DFT results

According to SCAN, Ti4InMgC2 in P-6m2, No. 187 has a volume of 15 Å³ per atom.
At the GGA-PBEsol level, L12 TiNi3 in Pm-3m shows a volume of 11 Å³ per atom. When TiNi3 (P63/mmc) is measured, the volume is 11.67 Å³/atom (diffraction).
According to PET-OMAD-S (machine-learned potential), MgHgSe2 in P-4m2 has a volume of 27 Å³ per atom.
At the LDA level, ZrSn2Te6 in C2/m, No. 12 shows a volume of 30 Å³ per atom.
At the HSE level, CsAu in Fm-3m, No. 225 shows a volume of 52 Å³ per atom. In the lab, CsAu (Pm-3m) shows a volume of 38.60 Å³/atom (293 K, diffraction).
At the GGA-PBEsol level, MoP in P-6m2 (-1% biaxial strain in the (11-20) plane) shows a volume of 14 Å³ per atom. When unstrained MoP (P-6m2) is measured, the volume is 14.35 Å³/atom (diffraction).
According to r²SCAN, LaScO3 in R-3 has a volume of 14 Å³ per atom. As measured, LaScO3 (Pnma) has a volume of 13.31 Å³/atom (diffraction).
At the GGA-PBEsol level, SrAg5Ga in I-4m2 shows a volume of 19 Å³ per atom.
At the r2SCAN+SOC level, ZrCu2Sn in P6_3/mmc, No. 194 shows a volume of 17 Å³ per atom.
At the r²SCAN level, SiC in I2_12_12_1, No. 24 shows a volume of 11 Å³ per atom. In experiments on SiC (51-layer polytype, R3m), the volume is 10.34 Å³/atom (diffraction).
According to r2SCAN+D3(BJ), Ta3NbS8 in R-3m, No. 166 has a volume of 20 Å³ per atom.
At the r²SCAN level, Fe6AlGaSi4 in I4/mmm, No. 139 (-1.5% uniaxial strain along [001]) shows a volume of 10 Å³ per atom.